Simulation summary

| Crystal | Space group | Case | Method | Remark | Result | experiment |
|---|---|---|---|---|---|---|
| CCdNb2 | P6_3/mmc, #194 | - | r²SCAN | - | heat of formation -0.4 eV/atom | - |
| RhCuAl2 | P63mc | - | MACE-MPA-0 (machine-learned potential) | - | volume per atom 15 Å³/atom | - |
| Y3GeTe2 | P-3m1 | - | AM05 | - | volume per atom 27 Å³/atom | - |
| Pb7S2Se3Te2 | R3m, #160 | - | AM05 | doubtful: it includes the strain energy of another functional's geometry | heat of formation -0.3 eV/atom | - |
| Hg2Mg2Sr | I4/mmm, #139 | - | HSE12s | - | lowest zone-centre optic mode frequency (negative when imaginary) 48.82 cm^-1 | - |
| AgTi | Pmma, #51 | -1.2% biaxial strain in the (010) plane | PBEsol | - | volume per atom 16 Å³/atom | unstrained AgTi (P4/mmm): volume = 17.17 Å³/atom (diffraction) |
| zinc-blende BeS | F-43m | -1% biaxial strain in the (110) plane | PBEsol | without LO-TO splitting | highest-frequency Γ mode without LO–TO splitting 592 cm^-1 | - |
| Al4Hf7Zr | Cm, #8 | - | r²SCAN | - | average distance from Zr to its 12 nearest neighbors 3.084 angstrom; average distance from Hf to its 12 nearest neighbors 3.092 angstrom | - |
| alpha-Zn2V2O7 | C2/c | -1.5% uniaxial strain along [001], other dimensions held | r²SCAN | - | mean nearest-neighbor separation 1.738 angstrom; shortest Zn nearest-neighbour distance 1.934 angstrom; longest Zn bond length in the first coordination shell 2.072 angstrom | - |
| InGaB2N4 | I-42m | +0.8% biaxial strain in the (110) plane | PBEsol | - | strain energy 1.874 meV/atom; average of the two in-plane principal stresses (tension taken as positive) 4.311 GPa | - |
| Ba2CaPbSe4 | P2/m | - | optPBE-vdW | - | volume per atom 33 Å³/atom | - |
| C11b PdTi2 | - | +1.5% biaxial strain in the (110) plane | r²SCAN | - | strain perpendicular to the (110) plane -1.397 % | - |